Q: What does DFT (LDA) give for TiAsCl (space group P3m1) ((0001)-plane biaxial strain: -1%)?
A: The theoretical bandgap is 0.3 eV.

As measured, unstrained La2O3 (P-3m1) has a band gap of 5.5 eV.
Task: estimate the r2SCANh+D4 result for hexagonal La$_2$O$_3$ (space group P$\bar{3}$m1) ((0001)-plane biaxial strain: +1.5%).
Answer: theoretical bandgap 4.9 eV

Task: estimate the DFT (r2SCAN) result for ordered Sn$_{0.5}$Ge$_{0.25}$Si$_{0.25}$ (space group C2/m) ((100)-plane biaxial strain: +4.5%).
Answer: theoretical bandgap 0.0 eV

Q: What does HSE06@PBE give for ordered Mg$_{0.5}$Zn$_{0.5}$SiN$_2$ (space group P2$_1$) (uniaxially strained by -1.5% along [001])?
A: The theoretical bandgap is 5.0 eV.

Q: What does DFT (r2SCAN) give for SrGeCrNbO$_6$ (space group F$\bar{4}$3m)?
A: The theoretical bandgap is 1.1 eV.

Experiment gives TiOF2 (cubic, Pm-3m) at ambient pressure a band gap of 2.97 eV (powder, UV-Vis diffuse reflectance).
Q: What does DFT-PBEsol give for TiOF2 (space group P4/mmm) (at 6 GPa)?
A: The theoretical bandgap is 2.0 eV.

Q: What does DFT-PBE give for Ni$_2$PtTiSi$_4$ (space group Pm) ((001)-plane biaxial strain: +1.6%)?
A: The theoretical bandgap is 0.0 eV.

Task: estimate the HSE06@PBE result for LiCO$_2$ (space group P2$_1$/c).
Answer: theoretical bandgap 5.1 eV

Task: estimate the vdW-DF-cx result for TiTaNi2Si4 (space group P2/m).
Answer: theoretical bandgap 0.0 eV

As measured, Si0.5Ge0.5 (alloy, amorphous) has an optical gap of 1.45 eV (film, hydrogenated a-Si,Ge:H, about 50 at.% Ge, glow discharge, Tauc plot).
Task: estimate the DFT-PBEsol result for SiGe (space group Cm) (+1.2% uniaxial strain along [010]).
Answer: theoretical bandgap 0.3 eV

Task: estimate the DFT-PBEsol result for V$_2$CuO$_6$ (space group P$\bar{1}$) (+1.5% biaxial strain parallel to (010), zero out-of-plane strain) (remark: doubtful).
Answer: theoretical bandgap 0.4 eV

Q: What does hybrid DFT (HSE06) give for ZnPbSe2 (space group P4mm)?
A: The theoretical bandgap is 0.0 eV.

Task: estimate the DFT-PBEsol result for NbTi$_2$N$_3$ (space group P$\bar{3}$m1) (using the Zr$_2$NbN$_3$ cell parameters).
Answer: theoretical bandgap 0.0 eV

Q: What does DFT-PBEsol give for TiSi$_4$C$_5$ (space group R3m) ((0001)-plane biaxial strain: +2%)?
A: The theoretical bandgap is 1.1 eV.

Measurements on ZnTe (F-43m) find a band gap of 2.26 eV (298 K).
Q: What does HSE06@PBE give for ZnTe?
A: The theoretical bandgap is 1.9 eV.

Task: estimate the RPBE result for TiSr$_2$N$_2$I$_2$ (space group I4/mmm).
Answer: theoretical bandgap 0.3 eV